{"compound": "LaAuGe", "space_group": "P6_3mc", "system": "+1.5% (0001) biaxial strain", "method": "LDA", "volume [Å³ per atom]": 22.7, "experiment": "unstrained LaAuGe (P63mc): volume = 23.45 Å³/atom (diffraction)"}
{"compound": "Pb", "space_group": "Fm-3m", "method": "PBE", "volume [Å³ per atom]": 31.9, "experiment": "volume = 30.33 Å³/atom (diffraction)"}
{"compound": "hawleyite (cadmium sulfide)", "system": "under 2 GPa pressure", "method": "PBE", "volume [Å³ per atom]": 25.3, "experiment": "CdS (F-43m) at ambient pressure: volume = 24.81 Å³/atom (diffraction)"}
{"compound": "AgAl3", "space_group": "Pm-3m", "method": "PET-OMAD-S (machine-learned potential)", "volume [Å³ per atom]": 16.3}
{"compound": "CrB-type LaGa", "method": "PET-OMat-S (machine-learned potential)", "volume [Å³ per atom]": 28.0}
{"compound": "rock-salt lithium chloride", "method": "r²SCAN", "remark": "doubtful", "volume [Å³ per atom]": 16.5, "experiment": "volume = 17.00 Å³/atom (diffraction)"}
{"compound": "Al2PSb", "space_group": "P-4m2", "system": "under 1 GPa pressure", "method": "PBEsol", "volume [Å³ per atom]": 24.2}
{"compound": "BeZrSi", "space_group": "P6_3/mmc", "method": "PET-OMAD-S (machine-learned potential)", "volume [Å³ per atom]": 14.2}